Calculated properties

Formula, Space group, Case, Method, Remark, Result, lab value
TiPdSi (titanium palladium silicide), F-43m, -, DFT-r2SCAN, -, volume per atom 17 Å³ per atom, -
Ti3CdC (titanium cadmium carbide), Pm-3m, -, DFT (LDA), -, volume per atom 14 Å³ per atom, -
TiSiC2, R3m, +1% (0001) biaxial strain, PET-MAD-S 1.6+D3(BJ) (machine-learned potential), -, "lowest zone-center optical phonon frequency (negative if imaginary) 202.3 1/cm; direction-averaged lattice contribution to the thermal conductivity at room temperature 142.1 W/mK; in-plane (⊥ c) lattice thermal conductivity at room temperature 158.2 W/mK; κL,c(300 K) 110.1 W/mK; average κL at room temperature (isotopically pure) 161.2 W/mK", -
AlBNP, P3m1, +0.5% [11-20] uniaxial strain, PET-OMat-S (machine-learned potential), -, volume per atom 12 Å³ per atom, -
rock-salt lead(II) telluride, Fm-3m, external pressure of 2 GPa, GFN1-xTB (tight binding), -, volume per atom 30 Å³ per atom, PbTe (Fm-3m) at ambient pressure: volume 29.18 Å³/atom (diffraction)
ceria (cerium(IV) oxide), -, "uniaxial ε_[111] = +2%, ε⊥ = 0", LAK, doubtful, directionally averaged hole effective mass (harmonic mean) 1.542 mₑ, -
sodium azide (NaN3), R-3m, "uniaxial ε_[11-20] = +3%, ε⊥ = 0", DFT-PBEsol, -, avg. NN distance rNN 1.515 Å; minimum first-shell distance around Na 2.510 Å; d_max from Na to its first coordination shell 2.538 Å, -
wurtzite ZnO, P63mc, at 4 GPa, PBE+D3(BJ), -, electron effective mass 0.15 mₑ, "ZnO (hexagonal, P63mc) at ambient pressure: electron mass 0.27 m_e (300 K)"
tetragonal platinum monosulfide, -, -4.5% (001) biaxial strain, DFT-r2SCAN, -, E_strained − E_unstrained 42.00 meV per atom; average in-plane stress (tensile positive) -8.141 GPa, -
B3N2P, I-4m2, -, DFT-PBEsol, -, volume per atom 8 Å³ per atom, -
zinc-blende carborundum, -, -, DFT (LDA), -, volume per atom 10 Å³ per atom, volume 10.35 Å³/atom (diffraction)
intermetallic AlRh, P3m1, -, DFT-PBE, doubtful, average vF 4.504 10⁵ m/s, -
Al3NP2, Imm2, on the lattice of Ga3NP2, DFT-PBEsol, -, avg. NN distance rNN 2.078 Å; mean first-shell distance at the Al site 2.111 Å, -
AgAl, P63/mmc, -, DFT-PBEsol, -, bulk modulus B0 105 GPa, -
fluorite-type cobalt disilicide, Fm-3m, +2% [110] uniaxial strain, DFT-r2SCAN, -, room-temperature resistivity 9 micro-ohm cm, "unstrained CoSi2 (fluorite, Fm-3m): resistivity 15 μΩ cm (298 K, approximate)"
rock-salt zirconium mononitride, -, "uniaxial ε_[110] = +1.5%, ε⊥ = 0", vdW-DF2, -, D(E) averaged from about 0.2 eV below to about 0.2 eV above EF 0.380 states/eV per atom; average vF 9.138 10⁵ m/s; E_strained − E_unstrained 3.192 meV per atom; uniaxial stress (tension positive) 5.221 GPa, -
alpha-quartz SiO2, P3121, +3% biaxial strain in the (0001) plane, Vashishta (force field), -, volume per atom 13 Å³ per atom, unstrained SiO2 (P3221): volume 12.56 Å³/atom (diffraction)
AlB2-type lutetium diboride, -, -, PW91, -, D(E) averaged from about 0.4 eV below to about 0.4 eV above EF 0.270 states/eV per atom, -
Hf3ZrN4 (hafnium zirconium nitride), P-6m2, -, DFT-PBEsol, -, formation energy -1.9 eV atom⁻¹, -
intermetallic W2Mo, P-3m1, -, DFT-r2SCAN, -, volume per atom 16 Å³ per atom, -
TiAlN2, P-4m2, -, DFT (LDA), doubtful: it includes the strain energy of another functional's geometry, formation energy -1.6 eV atom⁻¹, -
GaBP2, R3m, -, DFT-PBEsol, -, formation energy -0.2 eV atom⁻¹, -
intermetallic Li3Ga2, R-3m, -, DFT-PBEsol, -, volume per atom 15 Å³ per atom, volume 15.30 Å³/atom (diffraction)
intermetallic RhAgCu2, P4/mmm, -, DFT-PBEsol, -, Debye temperature (elastic) 286.5 K, -